Computed values

LAK run on CGeMoSn in R3m, No. 160 (remark: doubtful: it includes the strain energy of another functional's geometry) finished: heat of formation = 0.7 eV atom⁻¹
PET-OMat-S (machine-learned potential) run on Ga₃N₂P in Imm2, No. 44 finished: heat of formation = -0.3 eV atom⁻¹
DFT (LDA) run on Au2O3 in Fdd2 (remark: doubtful: it includes the strain energy of another functional's geometry) finished: heat of formation = -0.3 eV atom⁻¹; vs lab value: formation enthalpy -0.02695 eV/atom (powder, differential scanning calorimetry of thermal decomposition)
WC run on B₃CrFe₂ in Amm2, No. 38 (remark: doubtful: it includes the strain energy of another functional's geometry) finished: heat of formation = -0.5 eV atom⁻¹
DFT-PBE run on InN₅Sc₄ in R3̄m, No. 166 finished: heat of formation = -1.5 eV atom⁻¹
BLYP run on CaMgOS in Cm, No. 8 finished: heat of formation = -2.5 eV atom⁻¹
DFT-PBE run on tetragonal calcium manganite finished: heat of formation = -2.3 eV atom⁻¹; vs lab value: CaMnO3 (Pnma): formation enthalpy -1238 kJ/mol (powder)
DFT-r2SCAN run on O₆PbSr₂Ti in Fm3̄m, No. 225 finished: heat of formation = -2.7 eV atom⁻¹
PW91 run on Al₂As₂GaInSb₂ in C2, No. 5 (remark: doubtful: it includes the strain energy of another functional's geometry) finished: heat of formation = -0.3 eV atom⁻¹
PBE+D3 run on GeIn₂O₇Si in Cm, No. 8 (remark: doubtful: it includes the strain energy of another functional's geometry) finished: heat of formation = -1.9 eV atom⁻¹
DFT-PBEsol run on K₃O₉TaV₂ in P4/mmm, No. 123 finished: heat of formation = -2.4 eV atom⁻¹
rVV10 run on ZrTaNb2N4 in R-3m (remark: doubtful: it includes the strain energy of another functional's geometry) finished: heat of formation = -1.2 eV atom⁻¹
SevenNet-0 (machine-learned potential) run on LiAg2F6 in P321 finished: heat of formation = -1.4 eV atom⁻¹
PBE+D3 run on AsIn₂P in P4̄m2, No. 115 finished: heat of formation = -0.2 eV atom⁻¹
SevenNet-0 (machine-learned potential) run on MgCdAl4O8 in F-43m finished: heat of formation = -2.7 eV atom⁻¹
SevenNet-0 (machine-learned potential) run on cubic cesium niobate finished: heat of formation = -2.2 eV atom⁻¹
PET-OMat-S (machine-learned potential) run on InGa2PSb2 in P3m1 finished: heat of formation = -0.1 eV atom⁻¹
DFT-PBE run on AlInN₃Sc in I4mm, No. 107 finished: heat of formation = -0.8 eV atom⁻¹
DFT-PBEsol run on MoS₈Sn₃ in R3̄m, No. 166 (remark: not the ground state; doubtful: it includes the strain energy of another functional's geometry) finished: heat of formation = -0.4 eV atom⁻¹
DFT (LDA) run on TaZrTe4 in P2/m (remark: doubtful: it includes the strain energy of another functional's geometry) finished: heat of formation = -0.6 eV atom⁻¹
PBE+U run on Mn₄Ni₃O₁₂Zn in R3̄, No. 148 finished: heat of formation = -1.5 eV atom⁻¹
PET-MAD-S 1.6 (machine-learned potential) run on I₄LaLi in Pmc2₁, No. 26 finished: heat of formation = -1.7 eV atom⁻¹
r2SCAN+D3(BJ) run on Al₄S₃Se in P3m1, No. 156 (remark: doubtful: it includes the strain energy of another functional's geometry) finished: heat of formation = -1.0 eV atom⁻¹
PBE+U run on B₂GdO₆Rb₃ in Pnnm, No. 58 finished: heat of formation = -2.8 eV atom⁻¹
DFT-PBEsol run on CoMnNi₂ in Pmmm, No. 47 finished: heat of formation = 0.0 eV atom⁻¹
revTPSS run on TaWS2Se2 in P-6m2 (remark: doubtful: it includes the strain energy of another functional's geometry) finished: heat of formation = -0.8 eV atom⁻¹
DFT-PBE run on C₃Hf₄N₄Ti₃ in I4mm, No. 107 finished: heat of formation = -1.4 eV atom⁻¹
DFT-r2SCAN run on HfO₉Pb₃Ti₂ in Cmmm, No. 65 finished: heat of formation = -2.6 eV atom⁻¹
MS2 run on cubic perovskite CaFeO3 in Pm-3m (remark: doubtful: it includes the strain energy of another functional's geometry) finished: heat of formation = -2.1 eV atom⁻¹
DFT-r2SCAN run on MnPS₃ (manganese phosphorus trisulfide) in C2/m, No. 12 (remark: not the ground state; doubtful: it includes the strain energy of another functional's geometry) finished: heat of formation = -0.7 eV atom⁻¹
DFT (LDA) run on Ag₃In in P6̄m2, No. 187 (remark: doubtful: it includes the strain energy of another functional's geometry) finished: heat of formation = 0.1 eV atom⁻¹
DFT-PBE run on HfO₆SnSr₂ in Fm3̄m, No. 225 finished: heat of formation = -2.8 eV atom⁻¹